Simulation summary

PdNiSeTe (11-20) (P3m1, #156), 4.0 Å thick film by GGA-PBE -> work function 4.52 eV
ordered Hf0.5Zr0.5O2 (I4_1/a, #88), neutral Zr-on-Hf antisite (Zr(Hf)), supercell size: 24 atoms by r2SCAN+rVV10 -> theoretical widest gap near the Fermi level 4.789 eV, theoretical gap between filled and empty levels 4.789 eV
LiBeAs (P4/nmm, #129), Sn on the As site (Sn(As)), 1 out of 8 by GGA-PBEsol -> substitution energy 1.73 eV
ordered Ge0.75Si0.25O2 (C2, #5), neutral missing O atom (v(O)) (site 4 of 4), 24-atom cell, chemical potentials of the pure elements by GGA-PBE -> formation energy 2.96 eV
Sn2SiC (R3m, #160), neutral missing Sn atom (v(Sn)) (4-fold site), supercell size: 28 atoms by GGA-PBE -> density of states within about 0.4 eV of the Fermi level 0.194 states/eV per atom
alpha-GaN by GGA-PBEsol -> volume 11.4 Å³ per atom; vs lab value: volume 11.52 Å³/atom (diffraction)
AlGaO3 (Pm) by MACE-MPA-0+D3(BJ) (machine-learned potential) -> formation energy -2.57 eV per atom
ordered Si0.75Ge0.25O2 (P1, #1), neutral missing O atom (v(O)) (site 2 of 8), 24-atom cell, chemical potentials of the pure elements by MACE-MPA-0 (machine-learned potential) -> formation energy 4.79 eV
2H-NbS2 (P6_3/mmc, #194), two-dimensional structure, 3-layer by PBE+D3(BJ) -> cleavage energy 0.55 J/m²
TaS2 (R-3m, #166), two-dimensional structure, 3-layer by rSCAN -> density of states at the Fermi level 0.459 states/eV per atom
Si7Ge2C2Sn3 (Cm) by GFN1-xTB (tight binding) -> highest zone-centre vibration of the computed cell 763.2 cm⁻¹
Sn2GeSTe2 (P3m1), (11-20) surface, 8.4 Å film by MACE-MPA-0 (machine-learned potential) -> surface energy 0.15 J/m²